Zr₃Ru₂WSi₃ [#38]; MACE-MPA-0 (machine-learned potential); cell volume per atom: 16 A^3/atom
Fe2As [P4/nmm]; MACE-MPA-0 (machine-learned potential); cell volume per atom: 13 A^3/atom; vs observed: volume 13.10 Å³/atom (diffraction)
auricupride (AuCu₃); DFT (PBEsol); cell volume per atom: 13 A^3/atom; vs observed: volume 13.08 Å³/atom (diffraction)
Al3In [I4/mmm]; DFT (PBE); cell volume per atom: 19 A^3/atom
Mg₂SiGeO₆ [#146]; SevenNet-0 (machine-learned potential); cell volume per atom: 10 A^3/atom
ZrCo₆Ge₆ [#191]; WC; cell volume per atom: 13 A^3/atom; vs observed: volume 13.32 Å³/atom (diffraction)
LuTaO₄ [#13]; PET-OMat-S (machine-learned potential); cell volume per atom: 13 A^3/atom; vs observed: volume 11.92 Å³/atom (diffraction)
SnSi₃ [#156]; DFT (r2SCAN); cell volume per atom: 23 A^3/atom
Zn₆TeS₂Se₃ [#5]; DFT (PBEsol); cell volume per atom: 22 A^3/atom
Pd4S [P-421c]; DFT (LDA); cell volume per atom: 14 A^3/atom
TiGeO₄ [#113]; rigid-ion Morse (force field); cell volume per atom: 10 A^3/atom
CsKTeCl₆ [#216]; PET-OMAD-S+D3(BJ) (machine-learned potential); cell volume per atom: 28 A^3/atom
Ni2Ge [Pnma]; PET-OMat-S (machine-learned potential); cell volume per atom: 12 A^3/atom
C14 ZrAl₂ [#194]; DFT (r2SCAN); cell volume per atom: 18 A^3/atom
SnSiO₄ [#65]; DFT (PBEsol); cell volume per atom: 10 A^3/atom
MgGeCS [#25]; DFT (r2SCAN); cell volume per atom: 17 A^3/atom
PdAg₃ [#139]; PET-OMAD-S (machine-learned potential); cell volume per atom: 16 A^3/atom
Pb2SSe [R-3m]; DFT (PBE); cell volume per atom: 28 A^3/atom
GaAlTeO₆ [#113]; DFT (PBE); cell volume per atom: 10 A^3/atom
beta-GaSe [#194]; DFT (LDA); cell volume per atom: 24 A^3/atom; vs observed: volume 24.24 Å³/atom (diffraction)
Cd₂Zn₃S₅ [#160]; Stillinger-Weber (force field); cell volume per atom: 22 A^3/atom
HfTaNbC₃ [#44]; DFT (PBEsol); cell volume per atom: 11 A^3/atom
HfSiO4 [P21/m]; DFT (PBEsol); cell volume per atom: 11 A^3/atom; vs observed: HfSiO4 (I41/amd): volume 10.73 Å³/atom (diffraction)
ScNbN₂Br₂ [#25]; PBE+D3(BJ); cell volume per atom: 20 A^3/atom